{"compound": "orthorhombic Ta₂O₅", "space_group": "Cmcm", "method": "TPSSh", "computed maximum gap around the Fermi energy [eV]": 4.094, "computed highest occupied to lowest unoccupied eigenvalue gap [eV]": 4.094, "experiment": "Ta2O5 (phase not stated): band gap = 4.0 eV"}
{"compound": "Ba2ZrSnO6", "space_group": "Fm-3m", "system": "As substituting for O, 1 in 24", "method": "PBEsol", "computed maximum gap around the Fermi energy [eV]": 2.277, "computed highest occupied to lowest unoccupied eigenvalue gap [eV]": 0.000, "experiment": "undoped BaZr0.5Sn0.5O3 (alloy, Pm-3m): band gap = 4.2 eV (UV-vis diffuse reflectance at room temperature)"}
{"compound": "orthorhombic BaUO₄", "space_group": "Pbcm", "system": "Ba-site Pb (PbBa), on 1 of 4 sublattice sites", "method": "SCAN", "computed maximum gap around the Fermi energy [eV]": 2.352, "computed highest occupied to lowest unoccupied eigenvalue gap [eV]": 2.352}
{"compound": "monoclinic ordered In₀.₈₇₅Ga₀.₁₂₅P₀.₇₅As₀.₂₅", "space_group": "Pm", "system": "neutral As-on-P antisite (AsP) (site 1 of 6), 32-atom host supercell", "method": "HISS", "computed maximum gap around the Fermi energy [eV]": 1.461, "computed highest occupied to lowest unoccupied eigenvalue gap [eV]": 1.461}
{"compound": "monoclinic ordered InGaS₂.₅Se₀.₅", "space_group": "C2", "system": "neutral S vacancy defect (VS) (site 2 of 3), 30-atom host supercell", "method": "HSE06", "computed maximum gap around the Fermi energy [eV]": 0.633, "computed highest occupied to lowest unoccupied eigenvalue gap [eV]": 0.021}
{"compound": "TiGeO4", "space_group": "Pmc21", "system": "N substituting for O (next to 2 Ge and 1 Ti), 1 in 16", "method": "r2SCAN50", "remark": "doubtful", "computed maximum gap around the Fermi energy [eV]": 6.585}
{"compound": "monoclinic RbSO₂H", "space_group": "C2/m", "system": "neutral Rb vacancy defect (VRb) (5-fold site), 40-atom host supercell", "method": "HSE06", "computed maximum gap around the Fermi energy [eV]": 3.371, "computed highest occupied to lowest unoccupied eigenvalue gap [eV]": 0.990, "net μ_spin per cell [μ_B]": 0.999, "maximum site-projected spin moment [μ_B]": 0.520}
{"compound": "monoclinic ScBi₃O₆", "space_group": "P2₁/c", "method": "GAM", "computed maximum gap around the Fermi energy [eV]": 2.517, "computed highest occupied to lowest unoccupied eigenvalue gap [eV]": 2.517}
{"compound": "tetragonal RbCaH₂F", "space_group": "P4/mmm", "method": "HSE06", "computed maximum gap around the Fermi energy [eV]": 4.262, "computed highest occupied to lowest unoccupied eigenvalue gap [eV]": 4.262}
{"compound": "KHBr2", "space_group": "P63/mmc", "system": "neutral H vacancy, 32-atom cell", "method": "HSE06", "computed maximum gap around the Fermi energy [eV]": 3.026, "computed highest occupied to lowest unoccupied eigenvalue gap [eV]": 2.025, "net μ_spin per cell [μ_B]": 1, "maximum site-projected spin moment [μ_B]": 0.420}
{"compound": "orthorhombic ordered Ga₀.₈Al₀.₂P₀.₄As₀.₆", "space_group": "Imm2", "system": "As-site Te (TeAs) (site 2 of 3), on 1 of 15 sublattice sites", "method": "HLE16", "computed maximum gap around the Fermi energy [eV]": 1.385, "computed highest occupied to lowest unoccupied eigenvalue gap [eV]": 0.000}
{"compound": "Sb4SeTe5", "space_group": "Cm", "method": "PBE0-1/3", "computed maximum gap around the Fermi energy [eV]": 1.190, "computed highest occupied to lowest unoccupied eigenvalue gap [eV]": 1.190}
{"compound": "orthorhombic ordered Mg₀.₂₅Zn₀.₇₅S", "space_group": "Pmm2", "method": "DSH", "computed maximum gap around the Fermi energy [eV]": 4.101, "computed highest occupied to lowest unoccupied eigenvalue gap [eV]": 4.101, "experiment": "Mg0.25Zn0.75S (alloy, P63mc): band gap = 3.95 eV (film, 300 K, optical transmission)"}
{"compound": "trigonal Sc₂In₃GaN₆", "space_group": "P3m1", "system": "In-site Hg (HgIn) (site 1 of 3), on 1 of 9 sublattice sites", "method": "HSE12", "computed maximum gap around the Fermi energy [eV]": 1.858, "computed highest occupied to lowest unoccupied eigenvalue gap [eV]": 0.000, "net μ_spin per cell [μ_B]": 1, "maximum site-projected spin moment [μ_B]": 0.163}
{"compound": "2H-AlN", "system": "Al-site Ag (AgAl), on 1 of 36 sublattice sites", "method": "HSE12s", "remark": "doubtful: the run may have ended in a false, metastable or unconverged electronic or spin state", "computed maximum gap around the Fermi energy [eV]": 3.400, "computed highest occupied to lowest unoccupied eigenvalue gap [eV]": 0.000, "experiment": "undoped AlN (wurtzite, P63mc): band gap = 6.28 eV (300 K)"}
{"compound": "monoclinic RbAuI₄O₁₂", "space_group": "C2", "method": "LDA", "computed maximum gap around the Fermi energy [eV]": 2.186, "computed highest occupied to lowest unoccupied eigenvalue gap [eV]": 2.186, "experiment": "band gap = 2.5 eV"}